Simulation summary

| formula | symmetry | theory | mean atomic volume [Å^3/atom] | experiment |
|---|---|---|---|---|
| rhombohedral HfS2 | No. 166 | r2SCAN+rVV10 | 23 | - |
| orthorhombic BiB3O6 | - | r2SCAN | 9 | BiB3O6 (C2): volume = 11.13 Å³/atom (diffraction) |
| monoclinic AgRu(SO4)2 | No. 12 | r2SCAN | 13 | - |
| GaVO2 | C2/m | r2SCAN+U | 12 | - |
| trigonal Nb3TeI7 | No. 156 | r2SCAN+rVV10 | 32 | - |
| monoclinic YbNbO4 | No. 15 | r2SCAN | 12 | - |
| rhombohedral AlCrV2O6 | No. 146 | r2SCAN+U | 10 | - |
| monoclinic BaAsS2 | No. 14 | r2SCAN+rVV10 | 28 | - |